monoclinic C₄H₉PO₄S in Pc / HSE06+D3 / calculated Eg^dir: 5.491 eV
KNaCdSnS4 in I-4, +1.5% shear strain between [100] and [001] / DFT (PBEsol) / calculated Eg^dir: 1.917 eV
monoclinic GaLuO₃ in P2/m / AM05 / calculated Eg^dir: 1.813 eV
rhombohedral ordered Hg₀.₄Zn₀.₆S in R3m, -3% uniaxial strain along [1-100], other dimensions held / DFT (PBEsol) / calculated Eg^dir: 0.493 eV
orthorhombic Sr₃SiO in Pnma / hybrid DFT (HSE06) / calculated Eg^dir: 0.840 eV; vs experimental value: band gap 0.84 eV (powder, diffuse reflectance)
anti-Ruddlesden–Popper Ca₄Bi₂O / hybrid DFT (HSE06) / calculated Eg^dir: 1.813 eV / hole conductivity effective mass (directional harmonic mean): 0.213 m₀
PdO2F2 in P-1 / evGW0@PBEsol / calculated Eg^dir: 2.883 eV
ThCuNO in P4/nmm / sX-LDA / calculated Eg^dir: 1.409 eV / median photon energy of the optical transitions: 6.103 eV
C6H6N2OS2 in P21, at 0.5 GPa / HSE06+D3(BJ) / calculated Eg^dir: 2.730 eV
monoclinic SrPbNb₄O₁₂ in P2/m, on the lattice of BaSrNb4O12 / LAK / calculated Eg^dir: 3.661 eV
tetragonal Zr₂Pd₂InAs in I-42d / DD-r2SCANH / calculated Eg^dir: 0.735 eV
rhombohedral CdGa₄Sb₄Se in R3m, +1.6% biaxial strain in the (0001) plane / DFT (r2SCAN) / calculated Eg^dir: 0.274 eV
Ag4Ge2S4TeSe in Cm, +2% biaxial strain in the (001) plane / GW (G0W0 from r2SCAN) / calculated Eg^dir: 1.292 eV
triclinic C₂H₈ClNOSn in P-1 / GW (G0W0 from PBEsol) / calculated Eg^dir: 5.797 eV
tetragonal In₂Ge₂O₇ in P4₃2₁2, on the lattice of Y2Ge2O7 / DFT (r2SCAN) / calculated Eg^dir: 1.936 eV; vs experimental value: unstrained In2Ge2O7 (C2/m): band gap 4.43 eV
orthorhombic C₄H₁₀N₂O₄ in P2₁2₁2₁, -1% biaxial strain in the (001) plane / DD-RSH-CAM / calculated Eg^dir: 9.765 eV; vs experimental value: unstrained C4H10N2O4 (P212121): optical gap 5.1 eV (single crystal, UV-vis absorbance and diffuse reflectance edge)